Simulation summary

Zn2SiO4 phase II, Pt_Zn, on 1 of 8 sublattice sites by HSE06 -> calculated largest gap near E_F 2.543 eV, calculated ε(lowest unoccupied) − ε(highest occupied) 2.543 eV, net μ_spin per cell 2 μB; vs measured: undoped Zn2SiO4 (willemite, R-3): band gap = 5.4 eV
Ag2ZnSiS4 (Pc) by PBE0-1/3 -> calculated largest gap near E_F 4.307 eV, calculated ε(lowest unoccupied) − ε(highest occupied) 4.307 eV; vs measured: optical gap = 3.28 eV (at an unstated temperature, by diffuse reflectance spectroscopy)
Al2Ga3InAs6 (Pm), V_As^0 (site 2 of 6), 48-atom host supercell by HSE06 -> calculated largest gap near E_F 0.915 eV, calculated ε(lowest unoccupied) − ε(highest occupied) 0.000 eV
stannite Cu2ZnGeS4 (I-42m) by evGW@r2SCAN -> calculated largest gap near E_F 1.214 eV, calculated ε(lowest unoccupied) − ε(highest occupied) 1.214 eV; vs measured: band gap = 2.25 eV (stannite, 300 K, direct)
PtBr2I2 (Cmmm), Cl_I, on 1 of 10 sublattice sites by HSE06+D3 -> calculated largest gap near E_F 1.173 eV, calculated ε(lowest unoccupied) − ε(highest occupied) 1.173 eV
Ge23Se (P1), far pair by r2SCAN -> calculated largest gap near E_F 0.266 eV, calculated ε(lowest unoccupied) − ε(highest occupied) 0.000 eV
Al7As5Sb2 (Cm) by HSE06 -> calculated largest gap near E_F 1.234 eV, calculated ε(lowest unoccupied) − ε(highest occupied) 1.234 eV
RbAgI2 (I-4m2), neutral Ag vacancy, 36-atom cell by HSE06 -> calculated largest gap near E_F 3.340 eV, calculated ε(lowest unoccupied) − ε(highest occupied) 0.000 eV
SrCF (C2/m), B_C, on 1 of 8 sublattice sites by HSE06 -> calculated largest gap near E_F 2.480 eV, calculated ε(lowest unoccupied) − ε(highest occupied) 2.480 eV, net μ_spin per cell 1 μB, largest single-site spin moment (m_max) 0.386 μB
AlIn6P5Sb2 (R3m) by PBE0-1/3 -> calculated largest gap near E_F 1.360 eV, calculated ε(lowest unoccupied) − ε(highest occupied) 1.360 eV
RaCuB2O5 (C2) by HSE06 (remark: doubtful) -> calculated largest gap near E_F 3.840 eV
ScInN2 (Pmc21), Zr substituting for Sc, 1 in 8 by HSE06 -> calculated largest gap near E_F 2.562 eV, calculated ε(lowest unoccupied) − ε(highest occupied) 0.000 eV